{"formula": "rhombohedral lithium niobate", "sg": "R3c, no. 161", "xc": "DFT-LDA", "calculated widest gap near the Fermi level [eV]": 3.494, "calculated gap between filled and empty levels [eV]": 3.494, "expt.": "band gap = 3.97 eV (optical absorption edge)"}
{"formula": "ordered MgGe0.5Si0.5O3", "sg": "P2_1/c, no. 14", "xc": "GGA-PBEsol", "calculated widest gap near the Fermi level [eV]": 4.094, "calculated gap between filled and empty levels [eV]": 4.094}
{"formula": "majindeite (Mg2Mo3O8)", "case": "point defect Ta_Mg (6-fold site), 1 in 4", "xc": "HSE", "remark": "doubtful: a label or description may not fit the structure that was computed", "calculated widest gap near the Fermi level [eV]": 0.575, "calculated gap between filled and empty levels [eV]": 0.000}
{"formula": "delafossite silver aluminate", "sg": "R-3m, no. 166", "case": "point defect Ta_Ag, 1 in 7", "xc": "r²SCAN", "calculated widest gap near the Fermi level [eV]": 0.674, "calculated gap between filled and empty levels [eV]": 0.427, "expt.": "undoped AgAlO2 (3-layer polytype, R-3m): band gap = 3.2 eV (powder, diffuse reflectance)"}
{"formula": "Cd2Zn4S3Se3", "sg": "P3m1, no. 156", "xc": "TM", "calculated widest gap near the Fermi level [eV]": 0.870, "calculated gap between filled and empty levels [eV]": 0.870}
{"formula": "anti-bixbyite magnesium nitride", "case": "point defect W_Mg, 1 in 24", "xc": "r²SCAN", "calculated widest gap near the Fermi level [eV]": 1.367, "calculated gap between filled and empty levels [eV]": 0.246, "expt.": "undoped Mg3N2 (Ia-3): band gap = 2.8 eV"}
{"formula": "Hf3TiO8", "sg": "P-43m", "case": "F substituting for O (3-fold site), 1 in 16", "xc": "HSE", "calculated widest gap near the Fermi level [eV]": 4.275, "calculated gap between filled and empty levels [eV]": 0.203, "net spin moment of the cell [μB]": 1, "largest spin moment on one atom [μB]": 0.816}
{"formula": "ordered AlP0.75As0.125Sb0.125", "sg": "Amm2, no. 38", "case": "point defect V_Al (q = 0) (next to 1 As and 3 P), 32-atom cell", "xc": "GGA-PBEsol", "calculated widest gap near the Fermi level [eV]": 0.665, "calculated gap between filled and empty levels [eV]": 0.000}
{"formula": "Zn5SSe2Te2", "sg": "I-4m2", "case": "Al substituting for Zn (next to 4 Te), 1 in 15", "xc": "r²SCAN", "calculated widest gap near the Fermi level [eV]": 1.675, "calculated gap between filled and empty levels [eV]": 0.000}
{"formula": "KFeFCl2", "sg": "P4/mmm, no. 123", "xc": "r²SCAN+rVV10", "calculated widest gap near the Fermi level [eV]": 1.779, "calculated gap between filled and empty levels [eV]": 1.491}
{"formula": "ordered In0.25Al0.75P0.5As0.5", "sg": "P-4m2, no. 115", "xc": "HSE", "calculated widest gap near the Fermi level [eV]": 1.984, "calculated gap between filled and empty levels [eV]": 1.984}
{"formula": "YCuO3", "sg": "Pbcm, no. 57", "case": "point defect Hg_Cu, 1 in 8", "xc": "GGA-PBEsol", "remark": "doubtful", "calculated widest gap near the Fermi level [eV]": 0.556}